{"compound": "Ni", "experiment": "ordered moment 0.62 μB (for Ni, neutron scattering)", "method": "LAK", "density of electronic states g(E) within roughly 0.4 eV on either side of the Fermi level [states/eV per atom]": 1.088, "DOS spin polarization near E_F [%]": -77.33, "largest on-site spin moment [Bohr magnetons]": 0.841}
{"compound": "tetragonal intermetallic AlFeCo2", "space_group": "P4/mmm", "system": "Mo incorporated on the Fe sublattice (MoFe), 25% Mo substitution", "method": "DFT-PBEsol", "density of electronic states g(E) within roughly 0.4 eV on either side of the Fermi level [states/eV per atom]": 0.689, "DOS spin polarization near E_F [%]": -3.12, "total spin magnetic moment of the cell [Bohr magnetons]": 16.23, "largest on-site spin moment [Bohr magnetons]": 2.664}